Simulation summary

crystal & space group & case & theory & remark & calculated band gap [eV] & experiment \\
\hline
MgPb4Se3Te2 & Cm & +1.5% shear strain between [100] and [010] & HSE06@PBE & - & 1.17 & - \\
alpha-germanium telluride & #160 & - & hybrid DFT (HSE06) & - & 0.62 & optical gap = 0.8 eV (crystalline, approximate absorption edge, probably Burstein-shifted above the true gap) \\
RuCo2Cu & Cm & +3% biaxial strain in the (100) plane & DFT (PBE) & - & 0.00 & - \\
lithium cobalt oxide & #186 & - & GW (G₀W₀@PBE) & - & 1.92 & - \\
Nb5Si3 & P63/mcm & -2% biaxial strain in the (11-20) plane & DFT (PBEsol) & - & 0.00 & unstrained Nb5Si3 (I4/mcm): band gap = 0 eV (metallic, no gap) \\
cadmium sulfide & #186 & lattice fixed to that of CdSe & DFT (r2SCAN) & - & 1.29 & unstrained CdS (hexagonal, P63mc): band gap = 2.42 eV \\
hafnium oxide & #137 & +3% (001) biaxial strain, out-of-plane dimension fixed & GW (G₀W₀@LDA) & - & 6.08 & unstrained HfO2 (monoclinic, P21/c): band gap = 5.7 eV \\
TaNbO5 & #10 & +1.5% shear deformation between [001] and [010] & DFT (PBEsol) & doubtful: the cells may differ in a second way, such as a distortion that only some of them made, so their differences needn't come from the stated change & 1.85 & - \\
RbGeBrI2 & #8 & - & WC & - & 0.73 & - \\
cadmium thioaluminate & #82 & - & HSE06@PBE & - & 4.15 & band gap = 4.2 eV (tetragonal, approximate) \\
HfNb2TiO8 & #6 & - & LAK & - & 0.00 & - \\
MgSnO2 & #11 & at a pressure of 9 GPa & DFT (LDA) & - & 1.35 & - \\
NaNiSe2 & C2/c & -1% biaxial strain in the (001) plane & DFT (PBEsol) & - & 0.00 & - \\
NaBi & #123 & at a pressure of 0.5 GPa & DFT (PBE) & - & 0.00 & NaBi (L1_0, P4/mmm) at ambient pressure: band gap = 0 eV (a metal, no gap) \\
HfZrSe4 & #119 & at a pressure of 3 GPa & hybrid DFT (HSE06) & - & 0.20 & - \\
CdZn7S8 & P3m1 & +1.8% shear strain between [0001] and [1-100] & HSE06@PBE & - & 2.57 & - \\
8H-silicon carbide & - & -0.75% equibiaxial strain in (0001) & PBE+D2 & - & 1.75 & unstrained SiC (8H, P63mc): band gap = 2.86 eV (indirect, exciton gap) \\
ZnGeN2 & P3m1 & on the lattice of ZnSiN2 & HSEsol & - & 1.05 & unstrained ZnGeN2 (Pna21): band gap = 3.2 eV (powder, diffuse reflectance at room temperature) \\
CdTeMoO6 & P-421m & +2% biaxial strain in the (001) plane & r²SCAN+rVV10 & - & 3.46 & unstrained CdTeMoO6 (tetragonal, P-421m): band gap = 3.59 eV \\
InGa3Al2N6 & #156 & - & HSE06@PBE & - & 2.19 & - \\
Al3Ta3N8 & P-6 & at 15 GPa & DFT (LDA) & - & 0.55 & - \\
SnSi4C5 & #119 & +5.4% shear deformation between [100] and [001] & DFT (PBE) & - & 1.02 & - \\
NaY2ScS4 & #12 & +3% uniaxial deformation along [010], cell otherwise fixed & DFT (r2SCAN) & - & 0.00 & - \\
AgBaLaTeO6 & #216 & - & PBE+D3(BJ) & - & 0.38 & - \\